Simulation summary

When YAg (Pm-3m) is measured, a = 3.619 Å (300 K). DFT (r2SCAN) predicts that B2 YAg has an a-axis length of 3.625 Å, a ρ of 6.861 g/cm3 and an average distance from each atom to its closest neighbor of 3.139 Å.

Experimentally, SrZnO2 (Pnma) has a band gap of 3.95 eV (nanostructure, optical absorption edge). LC-ωPBE gives strontium zinc oxide (No. 166) (-1.2% (0001) biaxial strain) a computed band-gap energy of 9.23 eV.

DFT-PBEsol gives Ga2NP (No. 160) (+1.5% (0001) biaxial strain) (remark: without LO-TO splitting) a highest Γ-point phonon frequency of 614 1/cm.

PET-OMAD-S (machine-learned potential) gives MgHfCu2Ga2 (No. 164) a shear modulus (VRH average) of 51.45 GPa, a Hill-averaged Young's modulus of 128.2 GPa, a stiffness matrix element C11 of 195.9 GPa, a stiffness matrix element C12 of 55.21 GPa, a stiffness matrix element C13 of 36.74 GPa and a stiffness matrix element C33 of 129.0 GPa.

LDA+U predicts that Mg3Zn2Se5 (No. 119) (uniaxially strained by +3% along [110]) has a computed direct band gap of 2.064 eV.

DFT-PBEsol predicts that Pd6CuAu2Zn3 (Cmmm) (at 5 GPa) has a computed band-gap energy of 0.00 eV.

DFT-PBEsol predicts that Sr2PtCu (No. 160) has a computed band-gap energy of 0.00 eV.

MACE-MPA-0 (machine-learned potential) gives Ti2In (P63/mmc) a ΔH_f of -0.14 eV per atom.

DFT (r2SCAN) predicts that Au8Mn3Cu (No. 12) has a ρ of 15.08 g/cm3, an average distance from each atom to its closest neighbor of 2.722 Å, an a-axis length of 9.501 Å, a b of 9.498 Å, a c of 4.992 Å and an interaxial angle β in the conventional cell of 118.1 deg.

r²SCAN+D4 predicts that LuLiSSe (No. 166) has a V/N of 21.1 A^3/atom.

DFT-PBEsol predicts that Zr3Nb2TiN6 (No. 156) has a near-Fermi-level density of states (DOS, window half-width ≈ 0.4 eV) of 0.331 states/eV per atom, a shear modulus (VRH average) of 162.0 GPa, a Hill-averaged Young's modulus of 409.5 GPa, a stiffness matrix element C11 of 533.2 GPa, a stiffness matrix element C12 of 161.6 GPa and a stiffness matrix element C13 of 157.8 GPa.

DFT (LDA) gives rock-salt niobium carbide (No. 225) (uniaxially strained by +0.75% along [111]) a near-Fermi-level density of states (DOS, window half-width ≈ 0.2 eV) of 0.365 states/eV per atom, a mean carrier speed at the Fermi energy of 8.031 10⁵ m/s, a strain energy E_s of 0.830 meV per atom and a uniaxial tensile stress (negative in compression) of 3.366 GPa.

MACE-MPA-0+D3(BJ) (machine-learned potential) gives Al3BP4 (No. 38) a V/N of 18.1 A^3/atom.

DFT (LDA) predicts that TeSbBr (No. 156) (at the lattice parameters of TeAsBr) has a computed band-gap energy of 0.00 eV.

DFT (r2SCAN) predicts that Sc2RuIr (P4/mmm) (on the lattice of Sc2RuNi) (remark: doubtful) has a near-Fermi-level density of states (DOS, window half-width ≈ 0.2 eV) of 0.344 states/eV per atom.

DFT (LDA) predicts that Sc4AsTe3 (No. 65) (at the lattice parameters of La4AsTe3) has a near-Fermi-level density of states (DOS, window half-width ≈ 0.2 eV) of 0.818 states/eV per atom.

DFT-PBEsol gives BaZnBiH (No. 156) a stiffness matrix element C13 of 22.55 GPa, a stiffness matrix element C33 of 52.53 GPa, a stiffness matrix element C44 of 32.31 GPa, an isotropic Poisson ratio (VRH) of 0.214, a longitudinal wave speed c_L in a polycrystal of 3.339 km/s and a speed of sound (shear waves, polycrystal) of 2.013 km/s.

When unstrained CdS (P63mc) is measured, a = 4.135 Å (300 K). When unstrained CdS (greenockite, hexagonal, P63mc) is measured, the density is 4.82 g/cm³. DFT (r2SCAN) predicts that greenockite (cadmium sulfide) (+4.5% (0001) biaxial strain) has an a-axis length of 4.355 Å, a c of 6.467 Å, a ρ of 4.517 g/cm3, an average distance from each atom to its closest neighbor of 2.576 Å, a minimum first-shell distance around Cd of 2.576 Å and a longest Cd–X distance (X = first-shell neighbor) of 2.599 Å.

DFT (r2SCAN) predicts that SrAg2GeS4 (No. 23) (at the lattice parameters of BaAg2GeS4) has a computed direct band gap of 1.120 eV.

DFT-PBEsol gives Si4C3Ge (No. 215) (-1.5% (001) biaxial strain) (remark: doubtful: the k-mesh, or the interpolation on it, may be too coarse) a near-Fermi-level density of states (DOS, window half-width ≈ 0.2 eV) of 0.136 states/eV per atom.

DFT (r2SCAN) predicts that KRb3Pd2H4 (No. 38) (uniaxially strained by -0.8% along [010]) has a computed band-gap energy of 1.21 eV.

DFT (r2SCAN) gives La2Zn2PSbO2 (P4mm) (+1.5% uniaxial strain along [100]) a V/N of 19.9 A^3/atom.

SevenNet-l3i5 (machine-learned potential) predicts that Li3AgCl4 (No. 160) (-1% (0001) biaxial strain) has a V/N of 22.4 A^3/atom.

SevenNet-0+D3(BJ) (machine-learned potential) gives KAlGeO4 (I-4) a bulk elastic modulus of 51 GPa.